DFT-r2SCAN run on Al2PSb (space group #160), at 4 GPa (remark: without LO-TO splitting) finished: highest Γ-point phonon frequency = 447 1/cm
PET-OMat-S (machine-learned potential) run on Zn5S3Te2 (space group #160) (remark: without LO-TO splitting) finished: highest Γ-point phonon frequency = 311 1/cm
EAM (force field) run on Al2CuCo (space group #123), at 2 GPa (remark: without LO-TO splitting) finished: highest Γ-point phonon frequency = 288 1/cm
non-SCC DFTB+LJ (tight binding) run on BN, two-dimensional structure, +2.4% uniaxial strain along a shortest lattice vector, other dimensions held (remark: without LO-TO splitting) finished: highest Γ-point phonon frequency = 1347 1/cm
DFT-PBE run on body-centered tetragonal C (remark: without LO-TO splitting) finished: highest Γ-point phonon frequency = 1308 1/cm; vs expt.: C (diamond, Fd-3m): highest zone-centre phonon 1332.3 cm⁻¹ (triply degenerate, only first-order mode, Raman)
DFT-PBE run on MgSiAs2 (space group #166), +2% biaxial strain in the (0001) plane (remark: without LO-TO splitting) finished: highest Γ-point phonon frequency = 265 1/cm
MACE-MPA-0 (machine-learned potential) run on Fe3Si (space group #225) (remark: without LO-TO splitting) finished: highest Γ-point phonon frequency = 293 1/cm
DFT-PBEsol run on NaCl-type BaSe, at 1.5 GPa (remark: without LO-TO splitting) finished: highest Γ-point phonon frequency = 118 1/cm; vs expt.: BaSe (Fm-3m) at ambient pressure: highest zone-centre phonon 100 cm⁻¹ (infrared reflection TO mode)
DFT-PBEsol run on Pb4PtO6 (space group R-3c) (remark: without LO-TO splitting) finished: highest Γ-point phonon frequency = 530 1/cm
SevenNet-l3i5 (machine-learned potential) run on PbRuSr2O6 (space group #123) (remark: without LO-TO splitting) finished: highest Γ-point phonon frequency = 674 1/cm
SevenNet-l3i5 (machine-learned potential) run on C11b Cr2Al (space group I4/mmm) (remark: without LO-TO splitting) finished: highest Γ-point phonon frequency = 383 1/cm
MACE-MPA-0 (machine-learned potential) run on NiNb3Si4 (space group #6) (remark: without LO-TO splitting) finished: highest Γ-point phonon frequency = 443 1/cm